{"compound": "Fe7Ni", "space_group": "Pmmm", "system": "-1% biaxial strain in the (100) plane", "method": "GGA-PBEsol", "first-shell Ni bond distance (max.) [Å]": 2.432, "out-of-plane strain normal to (100) [%]": 1.362}
{"compound": "VCu3", "space_group": "Pm-3m", "method": "r²SCAN+rVV10", "computed bandgap [eV]": 0.00}
{"compound": "Ti6ZnSn", "space_group": "P4/mmm, no. 123", "method": "PET-MAD-S 1.6 (machine-learned potential)", "bulk modulus B [GPa]": 94}
{"compound": "KTP-type RbTiPO5", "lab value": "volume = 14.00 Å³/atom (diffraction)", "method": "r2SCAN meta-GGA", "atomic volume [Å³/atom]": 14.0}
{"compound": "CrIr2", "space_group": "Cm, no. 8", "method": "vdW-DF3-opt2", "D(E) averaged from about 0.2 eV below to about 0.2 eV above E_F [states/eV per atom]": 0.833}
{"compound": "V3Co7", "space_group": "C2/m, no. 12", "method": "MEAM (force field)", "atomic volume [Å³/atom]": 11.3}
{"compound": "Nb6FePd", "space_group": "Pm-3, no. 200", "method": "PET-OMat-S (machine-learned potential)", "E_form [eV per atom]": -0.07}
{"compound": "BaSrNi2Zn2Ge4", "space_group": "C222, no. 21", "system": "P = 8 GPa", "method": "SCAN+rVV10", "D(E) averaged from about 0.2 eV below to about 0.2 eV above E_F [states/eV per atom]": 0.444}
{"compound": "CI5NS2", "space_group": "P-1, no. 2", "method": "DFT-LDA", "computed direct band gap [eV]": 1.195}
{"compound": "CoCu2AuIn2", "space_group": "P-4m2, no. 115", "method": "HSE06 hybrid DFT", "computed bandgap [eV]": 0.00}
{"compound": "Zr4Ta4SiGe3", "space_group": "Pm, no. 6", "method": "r2SCAN meta-GGA", "E_form [eV per atom]": -0.73}
{"compound": "NbMo7", "space_group": "P4/mmm, no. 123", "system": "sheared by +3.6% between the [100] and [001] axes", "method": "r²SCAN-L", "D(E) averaged from about 0.2 eV below to about 0.2 eV above E_F [states/eV per atom]": 0.548}
{"compound": "Y2Ni4AlGe3", "space_group": "P-4m2, no. 115", "system": "ε_[100] = -1.5%, uniaxial", "method": "r2SCAN meta-GGA", "c-axis length [Å]": 9.946, "D_calc [g/cm3]": 6.977, "mean distance to the closest neighbouring atom [Å]": 2.491, "minimum first-shell distance around Y [Å]": 3.034, "first-shell Y bond distance (max.) [Å]": 3.213, "mean strain normal to the load axis [%]": 0.447}
{"compound": "La3B2C2N2", "space_group": "C2/m", "system": "+1% biaxial strain in the (100) plane, other dimensions held", "method": "WC", "D(E) averaged from about 0.2 eV below to about 0.2 eV above E_F [states/eV per atom]": 0.230}
{"compound": "AuCu2GaS4", "space_group": "Fmm2", "method": "PBEsol+DMFT", "computed bandgap [eV]": 0.00}
{"compound": "Ga2SeS", "space_group": "R3m, no. 160", "system": "-1% biaxial strain parallel to (0001)", "method": "r²SCAN+D4", "m_e* [m0]": 0.41}
{"compound": "Y2PtZn", "space_group": "P4/mmm, no. 123", "system": "at the lattice parameters of Y2NiZn", "method": "GGA-PBEsol", "C13 [GPa]": 81.99, "C33 [GPa]": 138.8, "C44 [GPa]": 52.09, "polycrystalline Poisson's ratio ν (Hill average)": 0.316, "isotropic aggregate V_P [km s⁻¹]": 4.306, "polycrystalline shear wave velocity [km s⁻¹]": 2.234}
{"compound": "Pd4CoNi4", "space_group": "I4/mmm", "method": "EAM (force field)", "softest optical mode frequency at q = 0 (negative if unstable) [cm-1]": 99.70}
{"compound": "RuCo4NiTi2", "space_group": "R-3m", "method": "r2SCAN meta-GGA", "remark": "doubtful", "E_form [eV per atom]": -0.19}
{"compound": "imiterite (Ag2HgS2)", "space_group": "P21/c", "lab value": "volume = 20.34 Å³/atom (diffraction)", "method": "SOGGA", "atomic volume [Å³/atom]": 19.3}
{"compound": "As3SeS2Cl3", "space_group": "P1, no. 1", "system": "P1 ordering, 33% unlike pairs", "method": "rVV10", "atomic volume [Å³/atom]": 24.5}
{"compound": "Pd7Cd", "space_group": "Fm-3m, no. 225", "system": "-2.4% biaxial strain parallel to (110)", "method": "PET-OMat-S (machine-learned potential)", "strain energy per atom [meV/atom]": 11.90, "half-trace of the in-plane stress tensor (compression negative) [GPa]": -4.850}
{"compound": "CoPt4Fe3", "space_group": "I4/mmm", "method": "r2SCAN meta-GGA", "remark": "not the ground state", "net magnetization [μ_B/atom]": 1.37}
{"compound": "bcc Sn", "space_group": "Im-3m", "method": "WC", "D(E) averaged from about 0.2 eV below to about 0.2 eV above E_F [states/eV per atom]": 0.577, "⟨v_F⟩ [10⁵ m/s]": 14.82}
{"compound": "C4H5IN2O", "space_group": "P-1, no. 2", "system": "P = 4 GPa", "method": "PBE0-1/3", "computed bandgap [eV]": 5.84}
{"compound": "MgHfTiO5", "space_group": "Cmc21", "method": "DD-RSH-CAM", "computed bandgap [eV]": 6.54}
{"compound": "AuAlSe2", "space_group": "R-3m, no. 166", "method": "GGA-PBEsol", "softest optical mode frequency at q = 0 (negative if unstable) [cm-1]": 62.27}
{"compound": "LiFeSn2O6", "space_group": "R3", "system": "spins up-up-down", "method": "DSH", "net magnetization [μ_B/atom]": 0.17}
{"compound": "Ag5In2Sn2", "space_group": "P-3m1, no. 164", "system": "P = 0.5 GPa", "method": "SG4", "atomic volume [Å³/atom]": 20.1}
{"compound": "MgZrCu", "space_group": "P4/nmm", "method": "GGA-PBEsol", "remark": "without LO-TO splitting", "highest Γ-point phonon frequency [cm-1]": 259}
{"compound": "Mg4Hg3Se3Te4", "space_group": "R3m, no. 160", "method": "HSE06 hybrid DFT", "computed bandgap [eV]": 0.93}
{"compound": "Si3GeC4", "space_group": "Amm2", "method": "WC", "computed direct band gap [eV]": 2.515}